Computed values

compound, space group, case, method, remark, result, experiment
Ca4MgIn3, R-3m, "silver-for-magnesium substitution (Ag_Mg), substitution level 1/4", MS-B86bl, -, density of states N(E) averaged over approximately E_F ± 0.4 eV 0.501 states/eV per atom, -
Ir2ZnAl (110) surface, Fm-3m, 8.5 Å slab, WC, doubtful: it includes the strain energy of another functional's geometry, surface energy γ 2.32 J m-2, -
YSc2ZrSb2, I4mm, "W substituting for Zr, 1 in 5", GGA-PBEsol, -, density of states N(E) averaged over approximately E_F ± 0.4 eV 1.003 states/eV per atom, -
α-vanadium pentoxide (100) surface, -, 3.5 Å slab, r²SCAN+D3(BJ)-ATM, -, theoretical E_g^dir 2.823 eV, "bulk V2O5 (Pmmn): smallest direct gap = 2.3 eV (powder, diffuse reflectance)"
InGaAl2N4, P-42c, "O substituting for N, 1 in 16", mTASK, -, theoretical maximum gap around the Fermi energy 2.811 eV; theoretical energy separation between the highest filled and lowest empty states 0.000 eV, -
2H delafossite YCuO2, -, "cadmium-for-copper substitution (Cd_Cu), substitution level 1/8", GGA-PBEsol, -, total spin moment m_s of the cell 0.938 μ_B; largest atomic spin magnetic moment 0.173 μ_B, -
Na2AgSbBr6, R3, "neutral vacant bromine site (Va_Br) (site 2 of 2), 30-atom simulation cell, with respect to the elemental phases", AM05, doubtful: it includes the strain energy of another functional's geometry, formation energy E_f 2.63 eV, -
CaHgBr2 (11-20) surface, R-3m, 8.3 Å slab, GGA-PBEsol, -, ionization energy 4.72 eV, -
Y5PdTe4, I4/m, -, GGA-PBEsol, -, atomic volume 27.4 A^3/atom, -
Cd2Hg2SSe3 (11-20) surface, P3m1, 8.6 Å slab, HSE06, -, theoretical bandgap energy 1.99 eV, -
CsPrS2 (11-20) surface, R-3m, 8.4 Å slab, HSE06, -, net magnetic moment μ 0.50 μB per atom, -
Rh5Zn (101) surface, P4/mmm, 5.2 Å slab, r²SCAN+D3(BJ)-ATM, -, E_vac − E_F 4.71 eV, -
Ti2CSb (11-20) surface, R-3m, 8.0 Å slab, HISS, doubtful: it includes the strain energy of another functional's geometry, surface energy γ 1.73 J m-2, -
Sb2SeTe2, C2/m, -, rev-vdW-DF2, -, atomic volume 30.9 A^3/atom, "Sb2SeTe2 (R-3m): volume = 30.32 Å³/atom (302 K, diffraction)"
Ta3Mo (100) surface, Pmma, 11.5 Å slab, vdW-DF-cx, doubtful: it includes the strain energy of another functional's geometry, surface energy γ 3.06 J m-2, -
KHO, P2_1/c, "neutral copper in an interstitial position (Cu_i), 24-atom simulation cell, with respect to the elemental phases", GGA-PBEsol, doubtful: the cell isn't fully relaxed, formation energy E_f 3.69 eV, -